Simulation summary

When HfPd3 (P63/mmc) is measured, the formation enthalpy is -354 kJ/mol.
Q: What does DFT (r2SCAN) give for D024 HfPd₃?
A: The energy of formation is -0.88 eV/atom.

Task: estimate the DFT (r2SCAN) result for NbS₂Sn (No. 194).
Answer: energy of formation -0.98 eV/atom

Q: What does DFT (r2SCAN) give for Ag₂Al₇Y₃ (No. 166)?
A: The energy of formation is -0.50 eV/atom.

Task: estimate the r2SCAN+rVV10 result for KSe₂Y (No. 166).
Answer: energy of formation -2.06 eV/atom

Q: What does r2SCAN+rVV10 give for AuBa₂Bi (No. 225)?
A: The energy of formation is -1.03 eV/atom.

Task: estimate the DFT (r2SCAN) result for B₆C₇Ni₈Sc₅ (No. 139).
Answer: energy of formation -0.49 eV/atom

Task: estimate the DFT (r2SCAN) result for AsSc₃Te (No. 62).
Answer: energy of formation -1.22 eV/atom

Task: estimate the r2SCAN+rVV10 result for Ba₃O₁₂SrTi₄ (No. 107).
Answer: energy of formation -3.49 eV/atom